Within DFT (PBE), the tantalum niobium selenide TaNbSe<sub>5</sub> (space group #8) is found to have an E<sub>form</sub> of -0.47 eV atom⁻¹.

WReS3Se (space group P3m1) was studied in PBE+D3(BJ), where its E<sub>form</sub> equals -0.57 eV atom⁻¹.

Within LAK, beta-Ga2O3 (space group C2/m) (remark: doubtful: it includes the strain energy of another functional's geometry) is found to have an E<sub>form</sub> of -2.21 eV atom⁻¹. Experimentally, it has a formation enthalpy of -1089 kJ/mol (298.15 K).

the indium gallium selenide InGaSe<sub>3</sub> (space group #161) was studied in PBE+D3 (remark: doubtful: it includes the strain energy of another functional's geometry), where its E<sub>form</sub> equals -0.46 eV atom⁻¹.

the lithium vanadium selenide LiVSe<sub>2</sub> (space group #166) was studied in optB86b-vdW (remark: doubtful: it includes the strain energy of another functional's geometry), where its E<sub>form</sub> equals -0.90 eV atom⁻¹.

Within DFT (PBEsol), Al<sub>2</sub>CS (space group #160) is found to have an E<sub>form</sub> of -0.45 eV atom⁻¹.

GeBi<sub>4</sub>Te<sub>7</sub> (space group #164) was studied in r2SCAN meta-GGA (remark: doubtful: it includes the strain energy of another functional's geometry), where its E<sub>form</sub> equals -0.21 eV atom⁻¹. Experiment gives it a formation enthalpy of -231.7 kJ/mol (powder, 298 K, EMF of concentration cells).

GaB<sub>3</sub>N<sub>3</sub>P (space group #8) was studied in MACE-MPA-0+D3(BJ) (machine-learned potential), where its E<sub>form</sub> equals -0.41 eV atom⁻¹.

SbTaSe<sub>4</sub> (space group #65) was studied in MACE-MPA-0 (machine-learned potential), where its E<sub>form</sub> equals -0.33 eV atom⁻¹.

the lead germanide PbGe<sub>5</sub> (space group #119) was studied in DFT (PBE) (remark: doubtful: it includes the strain energy of another functional's geometry), where its E<sub>form</sub> equals 0.13 eV atom⁻¹.

Within WC, cubic hafnium dioxide (space group #225) is found to have an E<sub>form</sub> of -3.51 eV atom⁻¹. In the lab, HfO2 (phase not stated) shows a formation enthalpy of -1094 kJ/mol.

the copper sulfide Cu<sub>3</sub>S<sub>2</sub> (space group #99) was studied in DFT (PBEsol), where its E<sub>form</sub> equals -0.15 eV atom⁻¹.